Calculated properties

ordered CaI1.5Br0.5 (space group P-3m1) by DFT-HSE06 -> mean atomic volume 35.9 Å³ per atom
Ta5Nb3Mn4In4 (space group I4mm) by DFT-r2SCAN -> mean atomic volume 17.0 Å³ per atom
Ge2Ta (space group C2/m) by SOGGA -> mean atomic volume 17.1 Å³ per atom; vs observed: Ge2Ta (P6222): volume = 15.79 Å³/atom (diffraction)
Au3Ga (space group Pnma) by DFT-PBEsol -> mean atomic volume 17.5 Å³ per atom
Al2Mg3O6 (space group R3m) by MACE-MPA-0 (machine-learned potential) -> mean atomic volume 11.0 Å³ per atom
CoTaTe2 (space group P21/c), at 1.5 GPa by rev-vdW-DF2 -> mean atomic volume 21.6 Å³ per atom; vs observed: CoTaTe2 (P21/c) at ambient pressure: volume = 22.21 Å³/atom (298 K, diffraction)
GeSc2Te4 (space group I-4m2) by optB88-vdW -> mean atomic volume 29.7 Å³ per atom
ordered AlP0.8Sb0.2 (space group R3m) by GFN1-xTB (tight binding) -> mean atomic volume 22.0 Å³ per atom